Simulation summary

Task: estimate the PBE result for LaYAl2O6 in I-42m ((001) in-plane biaxial strain of +1.5%).
Answer: volume 11.0 Å^3/atom

Q: What does PBEsol give for Al2PAs in Cm (at 6 GPa)?
A: The volume is 20.3 Å^3/atom.

Q: What does SevenNet-l3i5 (machine-learned potential) give for Fe6PtGe in P4/mmm (uniaxially strained by -2.4% along [001]) (remark: doubtful: it relaxed to a cell whose proportions differ from the given one's by over 8%)?
A: The volume is 12.8 Å^3/atom.

Task: estimate the PBEsol result for CdSn3O4 in P3m1.
Answer: volume 18.2 Å^3/atom

Q: What does r²SCAN give for tetragonal molybdenum monoboride ((100) in-plane biaxial strain of +3%)?
A: The volume is 10.8 Å^3/atom.
Experimentally, unstrained MoB (I41/amd) has a volume of 10.23 Å³/atom (diffraction).

Q: What does MACE-MPA-0 (machine-learned potential) give for MnVN2 in R-3m (uniaxially strained by -2% along [11-20])?
A: The volume is 8.3 Å^3/atom.

Task: estimate the PBEsol result for HfZrVN3 in P3m1 ((0001) in-plane biaxial strain of -2.4%) (remark: doubtful).
Answer: volume 10.3 Å^3/atom

Task: estimate the MACE-MPA-0 (machine-learned potential) result for KLaSn2O6 in P4/mmm.
Answer: volume 13.8 Å^3/atom

Task: estimate the PBE result for Ru2CoNiSi8 in R3m.
Answer: volume 14.1 Å^3/atom

Q: What does GFN1-xTB (tight binding) give for ordered InP0.5As0.5 in Pm?
A: The volume is 27.2 Å^3/atom.

Q: What does r²SCAN give for PdNi7Si8 in Cm ((001) in-plane biaxial strain of -3%)?
A: The volume is 11.9 Å^3/atom.

Q: What does PBEsol give for AlBAs2 in R3m?
A: The volume is 18.2 Å^3/atom.

Q: What does PET-MAD-S 1.6 (machine-learned potential) give for Ga2AlNAs2 in I-4m2?
A: The volume is 18.5 Å^3/atom.

Task: estimate the PBE result for wurtzite AlAs in P63mc.
Answer: volume 23.5 Å^3/atom
Experiment gives AlAs (F-43m) a volume of 22.67 Å³/atom (diffraction).

Q: What does PBE give for Rb2Mg2SbBi in P4mm?
A: The volume is 35.9 Å^3/atom.

Q: What does r2SCAN+rVV10 give for InBN2 in P3m1?
A: The volume is 10.5 Å^3/atom.

Task: estimate the PET-OMat-S (machine-learned potential) result for cadmium sulphide (CdS) in P63/mmc ((11-20) in-plane biaxial strain of +3%).
Answer: volume 21.8 Å^3/atom
Experiment gives unstrained CdS (F-43m) a volume of 24.81 Å³/atom (diffraction).

Task: estimate the LDA result for Cs2In2Br3F3 in R3m (+3.6% biaxial strain in the (0001) plane).
Answer: volume 27.1 Å^3/atom

Task: estimate the MACE-MPA-0 (machine-learned potential) result for sulphur (S) in P3121 (remark: doubtful: it relaxed to a cell whose proportions differ from the given one's by over 8%).
Answer: volume 37.4 Å^3/atom
In the lab, S (Fddd) shows a volume of 25.76 Å³/atom (298 K, diffraction).

Q: What does rev-vdW-DF2 give for ordered MoSe0.5S1.5 in P3m1 ((0001) in-plane biaxial strain of +1.6%)?
A: The volume is 18.9 Å^3/atom.

Q: What does LDA give for wurtzite InAs in P63mc?
A: The volume is 27.6 Å^3/atom.
In the lab, InAs (F-43m) shows a volume of 27.79 Å³/atom (diffraction).

Q: What does SevenNet-0+D3(BJ) (machine-learned potential) give for Mg2Zn3CdO6 in Cm (uniaxially strained by -1.5% along [010])?
A: The volume is 12.7 Å^3/atom.

Task: estimate the non-SCC DFTB (tight binding) result for lonsdaleite (carbon) in P63/mmc ((0001) in-plane biaxial strain of +1.6%).
Answer: volume 5.9 Å^3/atom
When unstrained C (P63/mmc) is measured, the volume is 5.66 Å³/atom (diffraction).

Task: estimate the r²SCAN result for ordered Zn0.75Cd0.25S0.5Se0.25Te0.25 in Cm ((001) in-plane biaxial strain of +1%).
Answer: volume 24.2 Å^3/atom

Task: estimate the r2SCAN+rVV10 result for MgZnSi2N4 in Pc (at 20 GPa).
Answer: volume 9.6 Å^3/atom

Q: What does r²SCAN give for ordered In0.2Al0.8Sb in R3m?
A: The volume is 30.6 Å^3/atom.

Task: estimate the MACE-MPA-0 (machine-learned potential) result for AgCo2Sn in F-43m.
Answer: volume 15.1 Å^3/atom

Q: What does PET-OMat-S (machine-learned potential) give for ScAlAs2 in R3m?
A: The volume is 26.1 Å^3/atom.

Q: What does rigid-ion Morse (force field) give for brookite titania ((001) in-plane biaxial strain of -4.5%)?
A: The volume is 10.2 Å^3/atom.
When unstrained TiO2 (Pbca) is measured, the volume is 10.72 Å³/atom (diffraction).

Q: What does PET-OMat-S (machine-learned potential) give for Ga2AlPAs2 in Imm2 (-0.5% biaxial strain in the (001) plane)?
A: The volume is 22.6 Å^3/atom.

Task: estimate the PBE result for ScGaZnO4 in R3m (-1.5% uniaxial strain along [11-20]).
Answer: volume 11.6 Å^3/atom

Q: What does SevenNet-0 (machine-learned potential) give for AlCu in P-1?
A: The volume is 14.0 Å^3/atom.
In experiments on AlCu (C2/m), the volume is 14.03 Å³/atom (diffraction).